Simulation summary

ZnAlSbTe (R3m), (11-20) surface, against: water
functional: HSE06, as a correction to r2SCAN+rVV10
E_vac − E_VBM (HSE06): 5.34 eV
HSE06 electron affinity: 3.29 eV

Y2Zr5Ir3 (Cmc21)
functional: r2SCAN
volume: 21.9 Å³ per atom

cubic potassium zinc trifluoride
functional: HSE06
volume: 13.6 Å³ per atom
expt.: volume = 13.29 Å³/atom (diffraction)

Ba4GeAs4 (211) surface (No. 218)
functional: r2SCAN
surface energy γ: 0.67 J/m^2

Hf5MnSb2 (No. 140)
functional: r2SCAN
remark: the magnetic order is undecided
highest magnetic moment on any atom: 2.62 μ_B
spontaneous magnetization: 0.13 T
absolute spin polarisation at the Fermi level: 29 %
E(lowest non-FM order) − E(FM): 2 meV per magnetic atom

K2GeTe4 (No. 14)
functional: r2SCAN
mass per unit volume: 4.08 g cm⁻³
signed distance to the hull of all other phases (positive above): -7 meV atom⁻¹
cohesive energy of the solid: 2.77 eV per atom
expt.: K2GeTe4 (monoclinic): density = 4.23 g/cm³ (directly measured)

CaCd2P2 (P-3m1)
functional: derived from a search for surface states (r2SCAN+rVV10)
remark: may differ on a face or cut of like energy
semi-local surface gap normalised to the bulk value, E_g,surf/E_g,bulk: 98 %

T2-MgAl2C2 (No. 164)
functional: HSE06
theoretical minimum direct band gap: 3.84 eV

Y4Co4Ga (100) surface (No. 12)
functional: r2SCAN
surface energy γ: 1.00 J/m^2

ordered Mg0.75Zn0.25Te (No. 121)
functional: HSE06
theoretical minimum direct band gap: 2.92 eV
theoretical E_gap with SO coupling: 2.63 eV
mass per unit volume: 4.13 g cm⁻³
signed distance to the hull of all other phases (positive above): 10 meV atom⁻¹

Sm5Si3C (No. 193)
functional: r2SCAN
remark: 4f moments left out
net spin moment: 0.00 μ_B/atom

GdFe4B (20-21) surface (No. 191)
functional: r2SCAN
surface energy γ: 2.24 J/m^2

Hg15Cd16ZnO32 (C2/m)
functional: r2SCANh
theoretical E_gap with SO coupling: 1.84 eV
mass per unit volume: 8.85 g cm⁻³
signed distance to the hull of all other phases (positive above): 18 meV atom⁻¹

SrUF6 (Fm-3m), (100) surface
functional: r2SCAN+rVV10
ionization potential (IP): 4.70 eV

ordered In0.5Ga0.5N (No. 26), neutral vacant nitrogen site
functional: r2SCAN
ΔM_tot per vacancy: 0.00 μ_B

pyrite-type magnesium ditelluride
functional: r2SCAN
net spin moment: 0.00 μ_B/atom